DFT results

[r2SCAN meta-GGA] rhombohedral NaCrSe₂ (sodium chromium selenide) (space group R-3m), (0001) in-plane biaxial strain of +3%, no out-of-plane cell relaxation: net spin moment = 0.75 μB per atom; vs measured: unstrained NaCrSe2 (R-3m): saturation moment per atom = 0.75 μB (single crystal, in a saturating field, 2 K, SQUID magnetometry)
[DFT (PBEsol)] Ti2W2RuCu3 (space group I4mm) (remark: doubtful: it includes the strain energy of another functional's geometry): enthalpy of formation = 0.03 eV per atom
[PET-OMat-S (machine-learned potential)] CdZnTe2 (space group P3m1): volume = 32.9 Å^3/atom
[PET-OMAD-S (machine-learned potential)] tetragonal Mg₄SSeTe₂ (space group P4mm): volume = 22.5 Å^3/atom
[r2SCAN meta-GGA] Lu6AuCd (space group Pm-3), at 6 GPa: mean density of states in a window of roughly ±0.2 eV centred on EF = 0.817 states/eV per atom
[WC] cubic intermetallic Li₂CuBi (space group Fm-3m): mean density of states in a window of roughly ±0.2 eV centred on EF = 0.339 states/eV per atom, ⟨vF⟩ = 7.374 10⁵ m/s
[GFN1-xTB (tight binding)] monoclinic In₂GaAlP₄ (indium gallium aluminum phosphide) (space group Cm): volume = 23.8 Å^3/atom
[PBE+D3(BJ)] trigonal S₃SeSn₂ (space group P3m1), biaxial ε∥ = +1.5%, (0001) plane: energy difference ΔE with respect to the unstrained lattice = 4.334 meV atom⁻¹, average of the two in-plane principal stresses (tension taken as positive) = 1.939 GPa
[r2SCAN meta-GGA] SrZn2Sb2 (space group P-3m1): mean density of states in a window of roughly ±0.2 eV centred on EF = 0.016 states/eV per atom
[r2SCAN+D3(BJ)] trigonal As₃BGaIn (space group P3m1): mean density of states in a window of roughly ±0.2 eV centred on EF = 0.036 states/eV per atom
[PBE+U] monoclinic K₂Na₆Ni₅O₁₀ (potassium sodium nickel oxide) (space group Cm): net spin moment = 0.26 μB per atom
[DFT (PBEsol)] Zn3Mg3N4 (space group P2/m): volume = 12.0 Å^3/atom